Relaxed structures from a DFT study of interstitial C in PbZrO3 (Pbam)

They can include metastable forms and reference structures, such as a clean host or a free molecule. Learned potentials proposed many of the starting structures, and made any amorphous part.

A periodic cell (CO96Pb32Zr32, charge +4), relaxed in r2SCAN:
161
Lattice="0 11.8259 -8.2202 0 -11.8259 -8.2202 -11.8314 0 -8.2202" pbc="T T T"
O -8.968 0.087 -22.363
O -11.823 0.035 -22.15
Pb -10.369 1.406 -20.763
O -10.16 4.057 -20.562
O -10.518 -1.849 -20.541
O -5.892 0.005 -18.863
O -8.857 -0.022 -18.675
O -11.784 -5.875 -18.632
Zr -10.359 4.419 -18.562
Zr -10.412 -7.369 -18.503
Zr -10.259 -1.473 -18.488
Zr -7.401 1.446 -18.507
O -11.812 5.935 -18.481
O -9.099 -3.158 -18.328
O -6.113 -2.809 -18.295
O -11.773 2.887 -18.224
O -5.816 2.898 -18.207
O -8.831 2.949 -18.063
Pb -10.04 7.405 -16.459
Pb -10.571 -10.284 -16.442
Pb -7.692 -7.441 -16.445
O -10.059 -7.073 -16.445
O -7.66 -4.764 -16.445
Pb -10.124 -4.417 -16.446
Pb -7.106 -1.49 -16.447
O -10.6 -1.178 -16.443
O -4.709 -1.221 -16.445
O -7.119 1.065 -16.444
O -1.134 1.089 -16.444
Pb -4.679 1.597 -16.439
Pb -10.309 1.713 -16.435
Pb -7.652 4.356 -16.436
O -10.21 4.749 -16.443
O -7.655 7.142 -16.446
O -8.83 2.947 -14.83
O -2.854 3.013 -14.768
O -11.754 2.862 -14.657
O -5.824 2.906 -14.686
O -11.628 -9.036 -14.577
O -8.694 -8.735 -14.615
O -9.098 -3.159 -14.565
O -6.112 -2.809 -14.587
O -9.065 8.74 -14.601
O -3.18 -3.141 -14.543
O -0.235 -2.744 -14.542
Zr -7.435 -10.336 -14.358
Zr -10.411 -7.371 -14.386
Zr -4.536 -7.278 -14.447
Zr -7.342 -4.418 -14.4
Zr -1.449 -4.403 -14.351
Zr -10.26 -1.475 -14.398
Zr -4.378 -1.442 -14.382
Zr -7.402 1.444 -14.379
Zr -1.53 1.478 -14.408
Zr -4.481 4.437 -14.357
O -11.825 5.925 -14.396
Zr -7.324 7.358 -14.375
Zr -10.3 10.341 -14.399
O -11.778 -5.87 -14.26
O -2.871 -0.077 -14.277
Zr -10.374 4.425 -14.332
O -8.867 -0.014 -14.222
O -5.816 5.985 -14.177
O -2.874 -6.036 -14.093
O -5.923 -5.904 -14.101
O -8.8 5.817 -14.097
O -2.881 5.837 -14.063
O -8.832 -5.953 -14.029
O -5.888 0.012 -14.025
Pb -4.647 -10.311 -12.452
Pb -1.146 -1.529 -12.453
Pb -4.174 7.511 -12.455
O -4.158 -7.821 -12.367
Pb -7.651 -7.321 -12.43
Pb -10.015 -4.368 -12.386
O -7.369 1.839 -12.352
O -1.627 1.933 -12.355
Pb -1.76 4.579 -12.374
O -7.36 -9.99 -12.315
Pb -1.765 -7.252 -12.287
Pb -4.162 -4.337 -12.26
O -7.572 -4.088 -12.329
O -1.585 -4.146 -12.323
O -10.516 -1.855 -12.346
O -4.606 -1.838 -12.321
Pb -7.052 -1.483 -12.319
O -4.155 4.021 -12.297
O -10.15 4.053 -12.327
Pb -10.012 7.466 -12.277
O -7.569 7.735 -12.34
O -4.612 9.977 -12.347
Pb -7.061 10.348 -12.348
Pb -4.65 1.504 -12.203
Pb -7.66 4.504 -12.248
Pb -10.369 1.421 -12.124
O -8.806 -5.998 -10.574
O -2.887 -5.98 -10.619
O -5.929 -0.003 -10.587
O -0.006 -0.024 -10.612
O -8.833 5.873 -10.638
O -5.916 5.926 -10.552
O -5.822 -5.848 -10.497
O -8.971 0.09 -10.519
Zr -1.353 1.389 -10.497
O -2.838 5.753 -10.53
O -3.011 0.115 -10.446
Zr -1.531 -10.349 -10.255
Zr -4.483 -7.389 -10.307
Zr -7.318 -4.468 -10.298
Zr -1.413 -4.447 -10.26
Zr -10.302 -1.483 -10.273
Zr -4.336 -1.448 -10.286
Zr -7.441 1.489 -10.309
Zr -7.337 7.406 -10.271
Zr -1.456 7.434 -10.325
Zr -4.381 10.384 -10.289
O -5.67 2.789 -10.153
Zr -4.531 4.549 -10.22
O -9.063 -3.084 -10.066
O -3.164 -3.124 -10.137
O -6.09 -2.825 -10.056
O -11.621 2.782 -10.099
O -3.177 8.684 -10.122
O -0.229 9.074 -10.121
O -0.169 -2.84 -9.968
O -8.693 3.092 -10.049
O -2.846 -8.806 -9.901
O -2.81 2.926 -9.367
Pb -1.047 4.917 -8.264
Pb -1.816 -7.424 -8.219
O -4.183 -6.99 -8.225
O -1.812 -4.689 -8.225
Pb -4.222 -4.41 -8.225
Pb -7.121 -1.68 -8.224
Pb -1.121 -1.632 -8.226
O -4.7 -1.224 -8.224
O -10.663 -1.132 -8.224
O -7.219 1.187 -8.224
Pb -4.934 1.294 -8.231
O -1.641 1.447 -8.219
C -2.455 2.466 -8.217
O -4.466 4.91 -8.219
O -1.737 7.19 -8.223
Pb -4.195 7.514 -8.225
Pb -1.257 10.351 -8.222
O -2.803 2.929 -7.066
O -0.172 -2.84 -6.479
O -6.089 -2.832 -6.395
O -3.177 -3.136 -6.296
O -5.676 2.792 -6.291
Zr -1.409 -4.451 -6.194
Zr -4.341 -1.44 -6.164
O -3.005 0.105 -5.998
O -5.932 -0.012 -5.86
Zr -1.352 1.385 -5.946
O -0.013 -0.037 -5.823
O -1.592 -4.169 -4.128
O -1.633 1.93 -4.09
Pb -1.147 -1.518 -4.003
O 0.001 0.027 -2.521
O -2.877 -0.074 -2.179

A periodic cell (CO48Pb16Zr16, charge +4), relaxed in r2SCAN with forces of up to 0.14 eV/Å left:
81
Lattice="-5.9157 0 8.2202 5.9157 0 8.2202 0 11.8259 0" pbc="T T T"
O -0.15 8.976 1.687
O 0.033 2.931 1.949
Zr 1.431 4.507 2.026
Zr -1.428 7.405 2.055
Zr 1.375 10.247 2.108
O 0.106 6.031 2.196
O -0.085 11.8 2.374
O -1.639 1.848 4.108
Pb 0.896 1.904 4.108
O 1.642 4.163 4.108
Pb -1.699 4.577 4.105
Pb 1.75 7.386 4.12
O -1.624 7.666 4.108
O 1.083 9.809 4.108
Pb -1.324 10.503 4.111
O 2.874 11.823 5.258
O -3.035 0.073 5.845
O 3.086 5.792 5.812
O -0.082 11.804 5.84
O -2.768 5.745 5.946
O 0.116 6.04 6.016
Zr 1.373 10.249 6.113
Zr -1.482 1.485 6.227
Zr 1.433 4.505 6.191
Zr -1.425 7.405 6.162
Zr -4.369 10.417 6.233
O 0.032 2.935 6.266
O -3.154 8.719 6.299
O 2.795 8.758 6.279
O 2.979 2.879 6.443
O -0.156 8.982 6.528
O -2.967 2.916 6.566
Pb -1.772 4.546 8.129
Pb 4.715 10.286 8.091
O -1.661 1.019 8.243
O 4.253 1.016 8.194
Pb -4.201 1.707 8.247
Pb 1.716 1.704 8.194
O -4.17 4.783 8.222
O 1.742 4.784 8.214
O -1.787 7.087 8.223
O 4.128 7.09 8.213
Pb -4.206 7.507 8.206
Pb 1.71 7.505 8.235
O 1.395 10.662 8.159
Pb 4.144 4.544 8.307
O -4.525 10.66 8.277
Pb -1.202 10.289 8.358
O 2.954 2.921 9.866
O -2.936 2.877 9.998
O 0.12 2.906 10.015
Zr -1.299 1.582 10.121
O 2.77 8.728 10.133
O -3.109 8.769 10.148
O -0.107 8.953 10.057
Zr 4.432 1.484 10.213
Zr 1.546 10.415 10.205
Zr 1.457 4.503 10.31
Zr -1.405 7.359 10.257
O 0.057 5.939 10.432
O -0.146 11.719 10.418
O 3.139 5.752 10.489
O 2.872 0.08 10.588
O -2.834 5.795 10.622
O -3.043 11.824 11.18
C -2.662 0.425 12.329
O -1.785 1.394 12.329
Pb 1.773 1.453 12.333
O 1.771 4.062 12.328
Pb -1.789 4.585 12.323
O -1.525 7.624 12.328
Pb 1.807 7.62 12.336
Pb -0.975 10.005 12.333
O 1.338 10.01 12.328
O 0.067 5.949 14.225
O -0.137 11.727 14.233
Zr 1.459 4.503 14.346
Zr -1.404 7.357 14.401
Zr -1.298 1.583 14.536
O 0.115 2.914 14.646
O -0.115 8.961 14.595

A periodic cell (CO48Pb16Zr16, charge -2), relaxed in r2SCAN with forces of up to 0.30 eV/Å left:
81
Lattice="-5.9157 0 8.2202 5.9157 0 8.2202 0 11.8259 0" pbc="T T T"
O 0.166 2.825 1.798
O -0.155 8.985 1.788
Zr 1.434 4.444 2.04
Zr -1.458 7.4 2.044
O -0.024 5.905 2.275
O -0.016 11.822 2.29
O 1.788 3.903 4.031
O -1.816 7.934 4.032
Pb 1.163 1.422 4.054
O -1.296 1.725 4.073
O 1.282 10.109 4.077
Pb -1.182 10.411 4.094
Pb -1.614 4.55 4.153
Pb 1.616 7.306 4.168
C 0 5.931 5.244
O 2.989 5.916 5.748
O 0.006 0.017 5.83
O -2.977 5.889 5.751
O -2.951 11.81 5.978
O 2.982 11.803 5.983
Zr -1.543 1.486 6.13
Zr 4.39 1.456 6.129
Zr 1.444 4.456 6.086
Zr -1.467 7.383 6.086
Zr -4.406 10.387 6.131
Zr 1.528 10.358 6.135
O -2.8 3.086 6.329
O 3.178 3.089 6.344
O -3.235 8.713 6.33
O 2.743 8.713 6.311
O -0.228 9.026 6.344
O 0.171 2.848 6.357
O -0.005 5.927 6.717
O -1.202 1.139 8.18
O 4.726 1.138 8.178
Pb -4.716 1.545 8.226
Pb 1.205 1.577 8.16
Pb 4.161 4.375 8.178
Pb -1.745 4.47 8.222
O -4.177 4.761 8.208
O 1.879 4.754 8.186
O -1.9 7.082 8.186
O 4.158 7.077 8.208
Pb 1.727 7.37 8.236
Pb -4.185 7.452 8.188
Pb -1.225 10.264 8.18
Pb 4.696 10.299 8.244
O -4.742 10.688 8.175
O 1.182 10.699 8.179
O 3.057 3.007 9.932
O -3.049 8.846 9.934
O -0.162 8.979 9.937
O 0.174 2.82 9.961
O -2.791 3.058 9.984
O 2.792 8.798 9.971
Zr -1.543 1.468 10.215
Zr 1.449 4.454 10.248
O -0.02 5.902 10.162
Zr 1.517 10.363 10.22
Zr 4.355 1.478 10.251
Zr -1.462 7.38 10.25
Zr -4.376 10.351 10.254
O -2.991 0.036 10.387
O 2.939 0.001 10.386
O -2.955 5.889 10.595
O 2.921 5.957 10.592
O -0.022 11.821 10.617
Pb 1.129 1.518 12.262
O -1.311 1.867 12.284
O 1.312 4.123 12.288
Pb -1.777 4.403 12.271
Pb 1.749 7.434 12.31
O -1.327 7.712 12.289
O 1.292 9.961 12.285
Pb -1.151 10.32 12.315
O 0.004 0.014 13.926
Zr 1.418 4.441 14.333
O 0.017 5.941 14.341
Zr -1.433 7.386 14.341
O 0.185 2.803 14.617
O -0.241 9.066 14.596

A periodic cell (CO48Pb16Zr16, charge -2), relaxed in r2SCAN with forces of up to 0.22 eV/Å left:
81
Lattice="-5.9157 0 8.2202 5.9157 0 8.2202 0 11.8259 0" pbc="T T T"
O 0.345 2.585 1.857
O -0.294 9.115 1.891
Zr 1.453 4.431 2.073
C -0.522 5.359 2.117
O 0.477 6.433 2.117
Zr -1.494 7.351 2.085
O -0.012 11.783 2.472
Pb 1.211 1.472 3.972
Pb -1.591 4.482 4.01
Pb -1.161 10.343 4.008
O -1.255 1.829 4.121
O 1.561 4.063 4.121
Pb 1.806 7.387 4.106
O -1.64 7.713 4.128
O 1.32 9.966 4.125
O 2.978 5.863 5.787
O 0.031 0.002 5.864
O -3.068 5.998 5.905
O -2.959 0.012 6.017
O -0.012 5.892 5.977
O 3.068 11.691 6.013
Zr -1.513 1.458 6.143
Zr 4.354 1.477 6.187
Zr 1.456 4.422 6.2
Zr -1.421 7.362 6.167
Zr -4.353 10.352 6.166
Zr 1.538 10.358 6.16
O 2.941 2.888 6.263
O 2.774 8.711 6.428
O -3.067 8.799 6.391
O 0.07 2.897 6.535
O -2.88 2.979 6.541
O -0.141 8.948 6.465
Pb -4.184 7.34 8.138
O -1.179 1.071 8.223
O 4.696 1.113 8.231
Pb -4.631 1.514 8.183
Pb 1.19 1.558 8.175
Pb -1.729 4.316 8.224
O -4.171 4.788 8.236
O 1.745 4.751 8.237
O -1.782 7.058 8.23
O 4.129 7.06 8.22
Pb -1.189 10.254 8.198
Pb 4.674 10.284 8.232
O -4.733 10.644 8.224
O 1.193 10.675 8.229
Pb 4.403 4.542 8.336
Pb 1.71 7.455 8.256
O 0.184 2.784 9.999
O -2.787 3.003 9.989
O 2.776 8.764 9.989
O -0.157 8.954 10.014
O -3.197 8.652 10.11
O 3.236 3.18 10.177
Zr -1.524 1.417 10.269
Zr 4.412 1.481 10.267
Zr 1.426 4.45 10.285
Zr -1.437 7.351 10.282
Zr -4.403 10.298 10.264
Zr 1.532 10.363 10.289
O -0.066 5.857 10.41
O -2.986 11.801 10.434
O 2.996 11.804 10.448
O -2.853 5.815 10.716
O 2.7 6.054 10.696
O 0.002 11.795 10.659
O -1.306 1.792 12.322
O 1.388 4.085 12.348
O -1.587 7.728 12.345
O 1.347 9.98 12.333
Pb 1.126 1.478 12.36
Pb -1.748 4.465 12.364
Pb 1.719 7.324 12.396
Pb -1.153 10.372 12.405
O 0.022 11.817 13.996
O -0.017 5.892 14.314
Zr 1.453 4.406 14.362
Zr -1.444 7.374 14.392
O 0.155 2.796 14.634
O -0.18 8.993 14.598

A periodic cell (CO48Pb16Zr16, charge -2), relaxed in r2SCAN with forces of up to 0.31 eV/Å left:
81
Lattice="-5.9157 0 8.2202 5.9157 0 8.2202 0 11.8259 0" pbc="T T T"
O 0.122 2.848 1.793
Zr 1.399 4.48 2.038
Zr -1.447 7.398 2.047
O -0.144 8.942 2.054
O -0.057 5.886 2.226
O 0.008 11.802 2.344
O -1.707 1.658 4.097
Pb 1.399 1.652 4.103
O 1.644 4.053 4.098
Pb -1.852 4.499 4.11
Pb 1.79 7.59 4.071
O -1.769 7.731 4.098
O 1.574 10.16 4.097
Pb -1.156 10.39 4.082
O -2.972 5.865 5.751
O 2.948 5.854 5.864
O -0.004 11.789 5.859
O -0.073 5.874 5.967
Zr -1.519 1.466 6.134
Zr -1.447 7.403 6.146
Zr 4.389 1.504 6.172
Zr 1.399 4.487 6.156
O -0.135 8.933 6.161
Zr 1.499 10.377 6.207
O -2.919 11.761 6.217
O 0.132 2.846 6.41
O -3.171 8.694 6.422
O 2.725 8.662 6.362
O -2.827 3.047 6.454
O 3.051 3.019 6.523
O 3.115 11.581 6.455
O 4.776 1.045 8.223
O -1.14 1.051 8.192
Pb -4.669 1.529 8.221
Pb 1.244 1.544 8.195
Pb -1.778 4.39 8.21
Pb 4.13 4.399 8.203
O -4.196 4.827 8.198
O 1.725 4.832 8.217
O -1.783 7.059 8.195
O 4.131 7.055 8.221
Pb -4.199 7.464 8.205
Pb 1.711 7.472 8.208
Pb -1.386 10.488 8.178
Pb 4.508 10.492 8.234
O -4.828 10.585 8.182
O 1.098 10.579 8.233
O 0.143 2.865 9.895
O -2.867 3.021 9.891
O 3.074 3.032 9.951
O 2.73 8.677 10.007
O -2.81 11.595 9.951
O -3.199 8.658 10.063
O -0.148 8.963 10.112
Zr -1.524 1.504 10.242
Zr -1.431 7.441 10.241
Zr -4.415 10.385 10.202
O 3.024 11.732 10.197
Zr 4.395 1.47 10.282
Zr 1.388 4.448 10.259
Zr 1.477 10.348 10.289
O -0.039 5.902 10.411
O -2.972 5.861 10.551
O 0.074 0.058 10.696
O 2.952 5.858 10.663
C -2.183 1.186 12.315
Pb 1.321 1.448 12.335
O -1.09 2.167 12.318
O 1.575 4.02 12.318
Pb -1.747 4.757 12.318
O -1.713 7.509 12.315
Pb 1.774 7.484 12.308
O 1.672 10.031 12.319
Pb -1.471 10.738 12.325
O 0.06 0.046 13.932
O -0.053 5.887 14.226
Zr 1.384 4.45 14.38
Zr -1.437 7.442 14.39
Zr 1.477 10.342 14.35
O -0.133 8.944 14.518
O 0.157 2.845 14.721

A periodic cell (CO96Pb32Zr32, charge -1, atomic moments summing to 0.7 μB), relaxed in r2SCAN:
161
Lattice="0 11.8259 -8.2202 0 -11.8259 -8.2202 -11.8314 0 -8.2202" pbc="T T T"
O -8.865 -0.016 -22.456
O -11.817 0.033 -22.219
O -10.536 -1.831 -20.551
Pb -10.681 1.451 -20.553
O -10.199 4.083 -20.551
O -11.814 0.035 -18.883
O -5.901 0.021 -18.897
O -8.861 -0.021 -18.646
O -11.813 5.951 -18.643
Zr -10.306 -1.473 -18.498
Zr -7.451 1.458 -18.506
Zr -10.409 4.462 -18.513
Zr -10.378 -7.392 -18.437
O -11.743 -5.773 -18.348
O -9.117 -3.141 -18.32
O -6.143 -2.774 -18.271
O -8.691 3.079 -18.259
O -5.736 2.836 -18.243
O -11.658 2.859 -18.225
O -11.7 -8.931 -18.123
Pb -10.144 -4.441 -16.473
O -7.057 1.091 -16.459
Pb -10.612 1.542 -16.455
Pb -7.631 4.377 -16.507
O -9.993 4.852 -16.496
Pb -10.611 -10.285 -16.429
Pb -7.63 -7.451 -16.377
O -9.993 -6.972 -16.385
O -7.711 -4.717 -16.44
Pb -7.138 -1.52 -16.44
O -10.654 -1.174 -16.448
O -4.743 -1.128 -16.441
O -1.218 1.125 -16.43
Pb -4.692 1.542 -16.449
O -7.71 7.106 -16.442
Pb -10.139 7.389 -16.408
O -10.655 10.653 -16.433
O -8.692 3.024 -14.904
O -11.695 2.89 -14.757
O -11.654 -8.97 -14.655
O -8.688 -8.743 -14.623
O -9.071 -3.093 -14.556
O -3.171 -3.087 -14.597
O -6.119 -2.787 -14.629
O -0.238 -2.757 -14.61
O -5.74 2.835 -14.621
O -2.773 3.105 -14.635
O -9.107 8.695 -14.571
O -11.762 6.036 -14.537
Zr -7.451 -10.369 -14.376
Zr -10.409 -7.364 -14.368
Zr -4.499 -7.358 -14.391
Zr -7.343 -4.424 -14.385
Zr -10.301 -1.481 -14.4
Zr -4.386 -1.453 -14.378
Zr -7.457 1.478 -14.41
Zr -1.541 1.48 -14.384
Zr -10.379 4.436 -14.444
Zr -4.487 4.463 -14.387
Zr -7.338 7.385 -14.39
Zr -10.305 10.351 -14.383
O -8.881 0.007 -14.25
O -5.866 5.972 -14.272
O -11.816 -5.878 -14.237
O -5.9 -5.878 -14.229
O -2.968 0.017 -14.22
O -8.844 -5.915 -13.974
O -2.939 -5.913 -14.044
O -5.919 0.019 -13.997
O -8.831 5.875 -13.998
O -2.944 5.915 -13.994
Pb -4.756 -10.351 -12.332
O -7.236 -9.987 -12.331
O -4.318 -7.719 -12.331
Pb -7.702 -7.357 -12.333
Pb -1.845 -7.429 -12.336
Pb -10.005 -4.41 -12.33
Pb -4.088 -4.418 -12.329
O -7.513 -4.052 -12.33
O -1.565 -4.136 -12.331
O -10.538 -1.793 -12.33
O -4.612 -1.836 -12.33
Pb -7.087 -1.459 -12.33
Pb -1.155 -1.498 -12.328
Pb -10.561 1.32 -12.333
Pb -4.779 1.475 -12.335
O -7.331 1.856 -12.331
O -1.322 1.865 -12.331
C -9.942 3.712 -12.33
O -4.271 4.082 -12.331
Pb -7.655 4.458 -12.334
Pb -1.81 4.455 -12.332
O -10.953 4.658 -12.329
Pb -10.023 7.388 -12.319
Pb -4.133 7.401 -12.326
O -7.528 7.74 -12.33
O -4.596 9.994 -12.33
Pb -7.072 10.337 -12.328
O -8.842 -5.917 -10.687
O -5.917 0.022 -10.663
O -8.825 5.871 -10.664
O -2.941 5.913 -10.67
O -2.932 -5.918 -10.616
O -11.828 0.026 -10.594
O -5.894 -5.873 -10.435
O -8.88 0.005 -10.411
O -2.964 0.013 -10.44
O -5.856 5.981 -10.39
Zr -1.518 -10.347 -10.279
Zr -4.498 -7.358 -10.272
Zr -7.342 -4.425 -10.276
Zr -1.409 -4.447 -10.255
Zr -10.301 -1.48 -10.261
Zr -4.387 -1.453 -10.283
Zr -7.457 1.479 -10.252
Zr -1.542 1.48 -10.278
Zr -4.485 4.461 -10.274
Zr -7.336 7.384 -10.269
Zr -1.435 7.39 -10.285
Zr -4.383 10.379 -10.281
O -9.075 -3.097 -10.103
O -3.174 -3.09 -10.064
O -0.245 -2.751 -10.055
O -3.186 8.73 -10.067
O -0.223 9.042 -10.064
O -2.782 -8.727 -10.042
O -6.123 -2.784 -10.032
O -5.746 2.842 -10.037
O -2.778 3.101 -10.026
O -8.699 3.018 -9.753
Pb -1.723 -7.435 -8.254
O -4.145 -7.039 -8.218
O -1.825 -4.71 -8.194
Pb -4.186 -4.376 -8.22
Pb -7.139 -1.522 -8.218
Pb -1.23 -1.505 -8.211
O -4.742 -1.128 -8.22
O -7.057 1.091 -8.203
O -1.217 1.124 -8.232
Pb -4.694 1.54 -8.215
Pb -1.72 4.394 -8.188
O -4.144 4.789 -8.223
O -1.827 7.116 -8.249
Pb -4.187 7.448 -8.22
Pb -1.228 10.321 -8.228
O -3.178 -3.089 -6.38
O -6.135 -2.78 -6.392
O -0.219 -2.787 -6.378
O -5.733 2.833 -6.42
O -2.776 3.104 -6.396
Zr -1.434 -4.436 -6.156
Zr -4.382 -1.448 -6.159
Zr -1.518 1.478 -6.163
Zr -1.409 7.38 -6.187
O -2.962 0.02 -6.013
O -5.903 0.019 -5.765
O 0.001 0.023 -5.847
O -1.643 -4.036 -4.111
Pb -1.156 -1.481 -4.11
O -1.278 1.865 -4.111
O -2.959 0.017 -2.208

A periodic cell (CO48Pb16Zr16, charge -1, atomic moments summing to 0.7 μB), relaxed in r2SCAN with forces of up to 0.24 eV/Å left:
81
Lattice="-5.9157 0 8.2202 5.9157 0 8.2202 0 11.8259 0" pbc="T T T"
O 0.216 2.79 1.818
O -0.232 8.993 1.766
Zr 1.421 4.442 2.018
Zr -1.448 7.365 2.029
Zr 1.449 10.319 2.04
O -0.003 5.915 2.147
O 0.006 0.008 2.412
Pb 1.135 1.52 4.138
O -1.386 1.824 4.084
O 1.657 4.129 4.071
Pb -1.814 4.457 4.115
Pb 1.797 7.393 4.062
O -1.637 7.758 4.081
O 1.241 9.886 4.111
Pb -1.153 10.339 4.131
O -2.946 5.904 5.743
O 0.004 11.822 5.732
O 2.974 5.9 5.79
O -0.013 5.911 6.011
O 2.974 11.811 5.958
Zr -1.517 1.48 6.149
Zr 4.407 1.476 6.132
Zr 1.433 4.476 6.125
Zr -1.42 7.4 6.15
Zr -4.4 10.353 6.149
Zr 1.512 10.356 6.136
O -2.945 11.815 6.16
O 0.223 2.832 6.275
O -0.174 8.978 6.332
O -2.759 3.102 6.37
O 3.128 3.073 6.393
O -3.184 8.701 6.351
O 2.758 8.724 6.37
O -0.994 1.23 8.132
O -4.922 10.59 8.13
O 4.711 1.114 8.191
Pb 1.288 1.557 8.151
Pb -1.741 4.409 8.202
Pb 4.18 4.366 8.169
O -4.118 4.792 8.189
O 1.79 4.776 8.188
O -1.802 7.043 8.189
O 4.123 7.062 8.188
Pb -4.18 7.42 8.209
Pb 1.731 7.459 8.177
Pb 4.626 10.278 8.155
O 1.211 10.703 8.19
Pb -4.628 1.378 8.264
Pb -1.289 10.462 8.268
C -2.964 0.006 9.678
O 0.238 2.83 9.989
O -2.732 3.131 10.043
O 3.169 3.107 9.99
O -3.179 8.704 10.046
O 2.75 8.724 9.993
O -0.207 9.031 10.035
Zr 4.383 1.458 10.248
Zr 1.444 4.471 10.246
Zr -1.425 7.394 10.238
Zr -1.453 1.511 10.26
Zr 1.531 10.364 10.25
O 2.953 0.004 10.377
O -0.013 5.902 10.366
O -2.96 5.915 10.563
O 2.958 5.913 10.633
O -0.007 11.82 10.626
O -2.961 0.009 11.065
Pb 1.153 1.482 12.328
O -1.237 1.942 12.332
O 1.637 4.067 12.299
Pb -1.795 4.455 12.254
O -1.656 7.697 12.292
O 1.383 10.003 12.304
Pb 1.811 7.384 12.364
Pb -1.141 10.313 12.373
O 0.012 0.016 13.949
O 0.046 5.949 14.228
Zr -1.431 7.351 14.349
Zr 1.421 4.425 14.367
O -0.246 9.017 14.486
O 0.146 2.876 14.568

A periodic cell (CO48Pb16Zr16, charge +4), relaxed in HSE06 with forces of up to 0.31 eV/Å left:
81
Lattice="-5.9157 0 8.2202 5.9157 0 8.2202 0 11.8259 0" pbc="T T T"
O 0.058 2.907 1.655
O -0.23 9.036 1.938
Zr -1.429 7.365 2.043
Zr -1.461 1.503 2.103
Zr 1.472 4.407 2.152
O -0.078 5.855 2.284
O 0.034 0.066 2.396
Pb 1.837 7.418 4.034
Pb -1.147 10.21 3.995
Pb 1.222 1.321 4.147
O -1.227 1.931 4.124
O -1.628 7.705 4.129
O 1.278 10.07 4.104
O 1.164 4.026 4.199
Pb -1.267 4.615 4.168
O 2.92 5.951 5.774
O 0.024 0.127 5.889
O -3.003 5.903 5.893
Zr -1.65 1.386 5.993
O -0.102 5.826 6.032
O -2.972 11.795 5.971
O 2.953 0.016 6.095
Zr 1.529 10.328 6.127
Zr 1.607 4.544 6.215
Zr -1.42 7.393 6.158
Zr -4.396 10.335 6.189
O -2.905 2.99 6.319
O -3.169 8.719 6.347
O 2.782 8.748 6.306
O 3.024 3.011 6.424
O -0.2 9.021 6.418
O 0.04 2.906 7.075
Pb 2.072 1.101 8.222
O 4.509 1.156 8.218
O -1.209 1.528 8.218
Pb -4.667 1.696 8.215
C -0.335 2.481 8.218
Pb 4.412 4.287 8.219
O -4.288 4.736 8.219
Pb -1.993 4.727 8.202
O 1.809 4.958 8.218
O -1.816 7.144 8.219
O 4.186 7.158 8.219
Pb -4.187 7.473 8.218
Pb 1.787 7.492 8.219
Pb -1.103 10.232 8.222
Pb 4.711 10.263 8.221
O -4.753 10.556 8.218
O 1.268 10.579 8.219
O 0.039 2.907 9.36
O 3.023 3.01 10.009
O -0.199 9.02 10.019
O -2.901 2.993 10.124
O -3.166 8.723 10.088
O 2.783 8.748 10.132
Zr 1.607 4.544 10.221
Zr -4.395 10.335 10.248
O 2.952 0.017 10.341
Zr -1.42 7.389 10.278
Zr 1.529 10.327 10.31
Zr -1.65 1.386 10.443
O -0.102 5.825 10.407
O 0.026 0.129 10.543
O -2.972 11.796 10.464
O -3.006 5.91 10.555
O 2.919 5.952 10.66
O 1.165 4.026 12.237
Pb 1.22 1.319 12.291
O -1.224 1.929 12.313
Pb -1.275 4.612 12.262
O -1.626 7.709 12.308
O 1.276 10.067 12.332
Pb 1.838 7.419 12.403
Pb -1.15 10.203 12.443
O 0.036 0.067 14.043
O -0.078 5.855 14.154
Zr -1.463 1.501 14.334
Zr 1.466 4.407 14.279
Zr -1.43 7.364 14.394
O -0.233 9.038 14.5
O 0.057 2.907 14.783

A periodic cell (CO48Pb16Zr16, charge +3, net moment 1 μB), relaxed in HSE06 with forces of up to 0.22 eV/Å left:
81
Lattice="-5.9157 0 8.2202 5.9157 0 8.2202 0 11.8259 0" pbc="T T T"
O 0.053 2.918 1.696
O -0.238 9.046 1.936
Zr -1.44 7.371 2.045
Zr -1.474 1.495 2.1
Zr 1.461 4.416 2.132
O -0.084 5.87 2.278
O 0.05 0.073 2.405
Pb -1.145 10.22 3.994
Pb 1.215 1.345 4.133
O -1.221 1.919 4.129
Pb 1.828 7.38 4.058
O -1.645 7.719 4.123
O 1.298 10.074 4.096
O 1.16 4.043 4.196
Pb -1.301 4.599 4.165
O -3.025 5.933 5.847
O 2.904 5.935 5.785
O 0.06 0.146 5.882
Zr -1.624 1.424 6.043
O -0.109 5.837 6.024
O -2.947 11.809 6.033
Zr 1.524 10.331 6.118
O 2.986 11.806 6.051
Zr 1.559 4.514 6.218
Zr -1.437 7.393 6.164
Zr -4.382 10.345 6.192
O -2.883 3.038 6.278
O 2.767 8.74 6.324
O 3.013 2.994 6.436
O -3.166 8.733 6.376
O -0.209 9.029 6.395
O -0.007 2.97 7.038
Pb 1.979 1.092 8.223
O 4.683 1.142 8.217
O -1.168 1.472 8.217
Pb -4.743 1.637 8.219
C -0.112 2.328 8.218
Pb 4.353 4.296 8.22
Pb -1.915 4.594 8.217
O -4.285 4.734 8.217
O 1.815 4.951 8.218
O -1.803 7.131 8.218
O 4.171 7.139 8.219
Pb -4.166 7.437 8.223
Pb 1.78 7.48 8.219
Pb -1.126 10.246 8.222
Pb 4.699 10.295 8.223
O -4.771 10.583 8.218
O 1.242 10.601 8.217
O -0.01 2.972 9.397
O 3.01 2.992 9.996
O -0.205 9.027 10.039
O -3.162 8.737 10.059
O 2.768 8.741 10.111
O -2.884 3.038 10.156
Zr 1.558 4.514 10.219
Zr -4.381 10.347 10.246
Zr -1.436 7.392 10.274
Zr 1.524 10.33 10.32
Zr -1.623 1.425 10.393
O -0.108 5.837 10.412
O -2.946 11.81 10.403
O 2.986 11.808 10.379
O 0.063 0.149 10.549
O -3.029 5.937 10.584
O 2.904 5.934 10.652
O 1.158 4.042 12.239
Pb 1.212 1.345 12.306
O -1.22 1.919 12.307
Pb -1.298 4.596 12.276
O -1.646 7.717 12.314
O 1.299 10.073 12.34
Pb 1.828 7.379 12.382
Pb -1.147 10.221 12.452
O 0.047 0.07 14.028
O -0.084 5.87 14.157
Zr -1.475 1.494 14.338
Zr 1.461 4.415 14.306
Zr -1.441 7.371 14.393
O -0.241 9.047 14.499
O 0.055 2.915 14.738
